compound; space group; case; method; remark; result; experimental value
CrZrO4; I41/amd, No. 141; -; r2SCAN+U; -; "ρ 5.82 g/cm^3; E_hull (compound itself excluded from the hull) 263 meV/atom"; -
LiRhTiO4; Imma, No. 74; -; hybrid DFT (HSE06); -; E_form -2.21 eV/atom; -
PtGeSe; Pca21, No. 29; -; hybrid DFT (HSE06); -; calculated energy gap 0.86 eV; -
MgZrPt4; F-43m, No. 216; -; DFT (r2SCAN); -; E_form -0.78 eV/atom; -
Sc4BS3; Cmmm, No. 65; -; DFT (r2SCAN); -; "⟨ε2^inter⟩ (λ = 800–2500 nm) 8.8; ⟨σ_abs⟩/V over the 700–1350 nm band for a small sphere in H₂O 9.3 μm² per μm³; ⟨σ_abs⟩/V over the 400–700 nm band for a small sphere in H₂O 20.6 μm² per μm³"; -
Cu2HgSiTe2Se2; Fmm2, No. 42; temperature: 300; r2SCAN+rVV10; -; c-axis κ_lat at 300 K from first-principles Boltzmann transport (r²SCAN) 0.67 W/m-K; -
(01-12) Mg3OsO6 surface; R-3, No. 148; -; DFT (r2SCAN); -; surface energy per unit area 1.15 J m⁻²; -
Y4Zr3O12; P-1, No. 2; -; hybrid DFT (HSE06); -; calculated min. direct gap 5.96 eV; -
C15 HfFe2; Fd-3m; -; DFT (r2SCAN); -; average volume per atom 14.5 Å^3/atom; -
(101) Ba4LaO5 surface; I4, No. 79; -; r2SCAN+rVV10; -; surface energy per unit area 0.69 J m⁻²; -
ZrGeO4; I41/amd, No. 141; -; hybrid DFT (HSE06); -; "highest Γ-point phonon frequency without LO–TO splitting (HSE06) 920 cm^-1; dS/dΩ of the strongest Raman line with ω > 50 cm⁻¹ (HSE06) 125.1 10⁻⁹ per cm and steradian; total Raman scattering efficiency above 50 cm⁻¹ (HSE06, LO modes excluded) 492.0 10⁻⁹ per cm and steradian; integrated intensity of the strongest Raman mode normalized to the total spectral area, calculated with HSE06 25 %"; ZrGeO4 (I41/a): highest zone-centre phonon = 802 cm⁻¹ (powder, Raman spectroscopy)
β-TaON; -; -; hybrid DFT (HSE06); -; calculated energy gap 3.08 eV; band gap = 2.37 eV (powder, optical)
CaTi2O4; Cmcm, No. 63; -; DFT (r2SCAN); -; "reflectance contrast between polarisations at 633 nm 25 points; ⟨ε2^inter⟩ (λ = 800–2500 nm) 8.2; ⟨σ_abs⟩/V over the 700–1350 nm band for a small sphere in H₂O 16.2 μm² per μm³; ⟨σ_abs⟩/V over the 400–700 nm band for a small sphere in H₂O 24.7 μm² per μm³"; -
Li2Sm2Si3; Cmcm, No. 63; -; time-dependent r2SCAN; -; main EELS peak energy (TDDFT) 15.3 eV; -
Nb2BN; Cmcm, No. 63; -; DFT-PBEsol; -; average volume per atom 10.8 Å^3/atom; -
Rb2Sn2O3; Pnma, No. 62; -; r2SCAN+rVV10; -; bulk modulus 16 GPa; -
InGaP2S8; P222, No. 16; -; DFT (r2SCAN); -; electronic contribution to the dielectric constant from r2SCAN 4.05; -
Zn4BeS5; I-4m2, No. 119; -; DFT (r2SCAN); -; LTC in the direction of easiest heat flow at 300 K from the phonon Boltzmann equation at the r2SCAN level 21.52 W/m-K; -
Ni3Sn7; Im-3m, No. 229; -; isotropic Eliashberg theory in r2SCAN; -; r2SCAN-based critical temperature within the isotropic Migdal–Eliashberg formalism 3.8 K; -
Li4Ti5O12; C2/c, No. 15; -; r2SCAN+U; -; E_form -3.05 eV/atom; -
Co2CuGe2; Pmma; (011) surface; DFT (r2SCAN); -; surface energy per unit area 1.53 J m⁻²; -
CaPo; Fm-3m; -; phonons at Γ and the response to a field (r2SCAN); -; "static dielectric constant used in AMSET 12.7; effective phonon energy for polar optical scattering 24 meV"; -
CaMg30FeO32; P4/mmm; -; Boltzmann equation in r2SCAN+U; without scattering by spins; "lattice thermal conductivity anisotropy κ_max/κ_min at 300 K (r2SCAN+U, BTE) 1.07; r2SCAN+U BTE phonon thermal conductivity κph in the direction of poorest heat conduction at 300 K 25.84 W/m-K; average lattice thermal conductivity at 300 K (r2SCAN+U) 26.41 W/m-K"; -
InAl2N3; Cmc21, No. 36; -; r2SCAN+rVV10; -; "κ_lat along the a axis at 300 K from the phonon Boltzmann equation in r2SCAN 62.83 W/m-K; component of the lattice thermal conductivity tensor along b at 300 K (DFT-r2SCAN, BTE) 67.96 W/m-K; c-axis κ_lat at 300 K from first-principles Boltzmann transport (r²SCAN) 66.16 W/m-K; phonon MFP at 50% of cumulative κL at 300 K from the Boltzmann transport equation with r2SCAN 784.6 nm; average lattice thermal conductivity κL at 300 K without isotope scattering (Boltzmann transport equation, r2SCAN) 65.86 W/m-K; r2SCAN BTE 4ph share of heat-carrying phonon scattering at T = 300 K 2.7 %"; -